Simulation summary

| Formula | Space group | Case | Functional | Remark | IP [eV] | expt. |
|---|---|---|---|---|---|---|
| orthorhombic GeSe | - | 2D form, 1 layer | DFT (LDA) | - | 4.78 | GeSe (orthorhombic (GeS-type, Pnma)): ionisation energy = 5.47 eV (photoemission) |
| monoclinic HfSn$_{3}$Se$_{8}$ | P2/m | 2D form, 1 layer | DFT (r2SCAN) | - | 6.11 | - |
| LuCrO3 | Pnma | (100) surface, 11.0 Å film | DFT-PBEsol | not the ground state | 4.01 | - |
| (11$\bar{2}$0) trigonal CdZnO$_{2}$ surface | P3m1 | 5.1 Å film | DFT-PBEsol | - | 5.85 | - |
| gamma-GaSe | - | 2D form, 1 layer | DFT (r2SCAN) | - | 6.13 | GaSe (P-6m2): ionisation energy = 5.4 eV (ultraviolet photoemission in ultrahigh vacuum) |
| (1 0 0) anatase HfO$_{2}$ surface | - | 4.0 Å film | DFT (r2SCAN) | - | 7.42 | - |
| (11$\bar{2}$0) trigonal BAlN$_{2}$ surface | P3m1 | 4.3 Å film | MS2 | - | 4.99 | - |
| strontianite (SrCO$_{3}$) | Pnma | (0 0 1) surface plane, 4.2 Å film | LAK | - | 5.31 | - |
| (11$\bar{2}$0) 3R-LaCuO$_{2}$ surface | - | 3.8 Å film | DFT (r2SCAN) | - | 4.19 | - |
| (0 1 0) monoclinic InGa$_{3}$P$_{4}$ surface | Cm | 5.9 Å film | DFT-PBEsol | - | 5.34 | - |
| InGa3S4 | - | sheet | DFT-PBE | doubtful | 6.23 | - |
| GeSiO4 | Cmmm | (010) surface, 12.4 Å film | DFT (LDA) | - | 8.13 | - |